Computed values

Q: What does rev-vdW-DF2 give for the (0001) surface of CdI2-type SiS2 in P-3m1?
A: The valence band maximum below the vacuum level is 6.62 eV.

Q: What does r²SCAN+rVV10 give for half-Heusler LiInSn in F-43m (spin-paired calculation)?
A: The volume per atom is 25.0 Å³/atom.
In experiments on LiInSn (F-43m), the volume is 24.80 Å³/atom (diffraction).

Q: What does DFT (r2SCAN) give for LiLa2S3 in Pnma?
A: The volume per atom is 22.1 Å³/atom.

Task: estimate the r²SCAN+rVV10 result for YInTe2 in R3m.
Answer: elongation ratio of the Wulff shape 1

Task: estimate the DFT (r2SCAN) result for a neutral missing Si atom in CaZnSi3O8 in P-1 (Si-rich chemical potentials).
Answer: E_f 12.52 eV

Q: What does DFT (r2SCAN) give for AuCd-type MoPt?
A: The formation energy is -0.35 eV per atom.

Q: What does DFT (r2SCAN) give for the (010) surface of CrTiO3(OH) in Pmc21?
A: The non-dissociative H2 adsorption energy with the r2SCAN functional is -0.13 eV.

Task: estimate the HSE06+D3 result for AgZnGaS3 in Cm.
Answer: volume per atom 20.3 Å³/atom

Task: estimate the hybrid DFT (HSE06) result for Sr2Si5N8 in Pmn21.
Answer: HSE06 conduction-band complexity factor 1.1, minimum eigenvalue of the electron effective mass tensor at the HSE06 level 0.56 m_0, HSE06 conduction-band effective mass in the heavy-mass direction 1.56 m_0, min[E_CB2(k) − E_CB1(k)] for k near the CBM (HSE06) 0.03 eV, assured N_v*K* for electrons (HSE06) 0.9 and assured electron DOS mass m_de calculated with the HSE06 hybrid functional 0.66 m_0

Q: What does r²SCAN0 give for Ba7Sr8Mg(O2)16 in P1?
A: The formation energy is -2.00 eV per atom.

Task: estimate the DFT (r2SCAN) result for BaCa26(O2)27 in I4/mmm.
Answer: net spin moment 0.00 μB per atom

Task: estimate the r²SCANh result for In12V3ReO28 in Imm2.
Answer: formation energy -1.94 eV per atom